Computed values

Within r²SCAN, HfOTi (space group P2/m) is found to have a V/N of 13.7 Å3/atom.
Within HSE06, As on the Ru site in pyrite-type O₂Ru (1 out of 8) is found to have an electronic density of states near the Fermi level (within about 0.4 eV) of 0.340 states/eV per atom.
The (001) surface plane of B₁₂U (space group Fm3̄m) (11.1 Å thick film) was studied in HISS, where its electronic density of states near the Fermi level (within about 0.2 eV) equals 0.148 states/eV per atom.
La2SbSe (space group R-3m) was studied in SevenNet-0 (machine-learned potential), where its V/N equals 31.8 Å3/atom.
ordered VZn₁.₅Hg₀.₅Ga (space group Fmmm) was studied in r²SCAN, where its formation enthalpy equals -0.02 eV atom⁻¹.
The (010) surface plane of ordered In₀.₅Ga₁.₅NAs (space group Cm) (3.6 Å thick film) was studied in GGA-PBEsol, where its E_vac − E_VBM equals 5.25 eV.
Hf5Ga (space group Cmmm) was studied in r²SCAN, where its cell parameter a equals 4.348 Å, its b lattice parameter equals 13.25 Å, its lattice constant c equals 4.322 Å, its theoretical density equals 12.84 g cm⁻³, its avg. NN distance rNN equals 3.062 Å and its smallest interatomic separation equals 3.060 Å.
FeSi4P4 (space group P1) was studied in HSE06, where its calculated widest band gap in the vicinity of the Fermi level equals 1.874 eV and its calculated E_LUMO − E_HOMO equals 1.874 eV. Experimentally, FeSi4P4 (P1) has a band gap of 1.18 eV (powder, diffuse reflectance).